DFT results

r2SCAN+rVV10 predicts that Rb<sub>4</sub>Np<sub>3</sub>SbTe<sub>8</sub> [R-3m] has an other spins edge below the valence band top of 0.26 eV and an other spins edge above the conduction band bottom of 0.04 eV.
r2SCAN predicts that BaPdSn<sub>6</sub> [P4/mmm] has an absorption of a small sphere in water (400 to 700 nm) of 12 μm²/μm³ and an absorption of a small sphere in water (700 to 1350 nm) of 4.3 μm²/μm³.
r2SCAN gives ordered LaCu<sub>2</sub>Sn<sub>1.5</sub>Ge<sub>0.5</sub> [P-4m2] a quadrupole coupling size (Ge) of 55.2 MHz and a highest NQR line (Ge) of 9.21 MHz.
r2SCAN+rVV10 shifted to the HSE06 gap predicts that NaCu<sub>2</sub>NpCl<sub>8</sub> [P-1] has a refractive index at long wavelengths of 2.12, an electronic permittivity of 4.48, a refractive index at 589 nm of 1.84, a birefringence at long wavelengths of 0.487, a birefringence at 589 nm of 0.166 and an onset of direct absorption at 1 per μm of 1.01 eV.
r2SCAN+rVV10 gives Rb3Y2CrSe6 [C2/m] a calculated band gap of 1.56 eV.
r2SCAN predicts that Cr2BeB2 [P4/mbm] has a net moment of 0.40 μB/atom.
r2SCAN + SOC gives CsTl(SeO<sub>4</sub>)<sub>2</sub> [R-3] a valence spin splitting of 0.00 meV, a valence spin splitting coefficient α of 0.00 eV Å, a conduction spin splitting of 0.00 meV and a conduction spin splitting coefficient α of 0.00 eV Å.
r2SCAN+rVV10 shifted to the HSE06 gap predicts that ordered Mg<sub>0.5</sub>Zn<sub>0.5</sub>F<sub>2</sub> [C2/m] has a refractive index at 589 nm (perpendicular to the bc plane) of 1.40, a refractive index at 589 nm (along b) of 1.44 and a refractive index at 589 nm (along c) of 1.44. Measurements on Mg0.5Zn0.5F2 (phase not stated) find a refractive index of 1.4 (single crystal, at 589 nm, in the basal plane) and a refractive index of 1.41 (single crystal, at 589 nm, along c).
r2SCAN+U predicts that CaMn(CO<sub>3</sub>)<sub>2</sub> [R-3] has a field gradient Vzz (Ca) of -1.62 ×10²¹ V/m², a field gradient's asymmetry (Ca) of 0.00, a quadrupole coupling size (Ca) of 1.59 MHz, a highest NQR line (Ca) of 0.342 MHz, a field gradient Vzz (Mn) of -0.91 ×10²¹ V/m² and a field gradient's asymmetry (Mn) of 0.01.
r2SCAN+rVV10 predicts that Rb3Ce2YS6 [C2/m] has a hole mass (along b) of 38 m_e and a hole mass (along a) of 38 m_e.
r2SCAN predicts that La<sub>3</sub>Ni<sub>8</sub>Ag [R3m] has an electrons per atom (filled shells, Ag 4d) of 9.7 and a band centre from the Fermi level (filled shells, Ag 4d) of -5.03 eV.
r2SCAN gives CoPt<sub>5</sub>As [P4/mmm] a states at the Fermi level of 0.42 per eV per atom.
r2SCAN predicts that Am<sub>2</sub>ON [R-3m] has an absorption of a small sphere in water (400 to 700 nm) of 18 μm²/μm³ and an absorption of a small sphere in water (700 to 1350 nm) of 11 μm²/μm³.
HSE06 gives GeS<sub>2</sub> [Ibam] a calculated band gap of 3.03 eV. As measured, GeS2 (phase not stated) has a band gap of 3.4 eV.
r2SCAN+rVV10 gives La<sub>4</sub>Bi<sub>2</sub>AsS [Imma] an energy of formation of -1.69 eV/atom.
r2SCAN+rVV10 predicts that C20H8F10O4 [P-1] has a volume of 10.3 Å³/atom. Measurements on it find a volume of 11.55 Å³/atom (203 K, diffraction).